Simulation summary

| Formula | Symmetry | Case | Theory | Remark | Result | observed |
|---|---|---|---|---|---|---|
| orthorhombic N5Ta3 | - | on the r2SCAN structure | CAM-B3LYP | - | theoretical smallest direct gap 5.21 eV | - |
| orthorhombic GeLi4S4 | Pnma | - | RPBE | - | cell volume per atom 19.9 Å³ per atom | volume 18.59 Å³/atom (diffraction) |
| cubic Cr3Si | Pm-3n | - | vdW-DF3-opt2 | - | unit-cell parameter a 4.487 Å | a = 4.564 Å (A15, X-ray diffraction) |
| CrF3 | R-3c | - | HSE | - | Cr spin moment 2.42 μB | ordered moment 3 μB (for Cr, 4.2 K) |
| rhombohedral Br8Nb3 | R-3m | - | r2SCAN+D3 | the highest polar mode's | zone-center TO phonon frequency 302 1/cm | - |
| chalcopyrite CdSiAs2 | I-42d | on the r2SCAN structure | r2SCAN0 | - | theoretical smallest direct gap 2.29 eV | band gap 1.55 eV (chalcopyrite, 298 K, direct) |
| Pr3Ga3Ge2O10S3 | P-62c | on the r2SCAN structure | G0W0@r2SCAN | 4f levels left out | theoretical band gap 5.28 eV | - |
| copper metaborate B2CuO4 | - | - | B3LYP | - | total (electronic + ionic) dielectric constant 6.1 | static permittivity 5.3 (tetragonal, ceramic, 293 K, terahertz time domain spectroscopy) |
| B2 TiCo | Pm-3m | - | optB88-vdW | - | isotropic shear modulus 63.1 GPa; Young's modulus of a randomly oriented polycrystal 169 GPa; Poisson coefficient ν in the isotropic approximation 0.336; second-order elastic constant C11 265 GPa; second-order elastic constant C12 125 GPa; second-order elastic constant C13 125 GPa | shear modulus 54 GPa, Young's modulus 143 GPa, C11 203 GPa (rectangular parallelepiped resonance), C12 129 GPa (rectangular parallelepiped resonance) |
| orthorhombic Cs3Cu2I5 | Pnma | - | vdW-DF-cx | - | theoretical band gap 2.56 eV | band gap 3.8 eV (single crystal) |
| trigonal Cs2F6Hf | P-3m1 | - | RPBE | - | cell volume per atom 23.8 Å³ per atom | volume 19.65 Å³/atom (diffraction) |
| hexagonal Cs2O12TeW3 | P63 | - | PBE+D3 | - | enthalpy of formation -2.04 eV atom⁻¹ | - |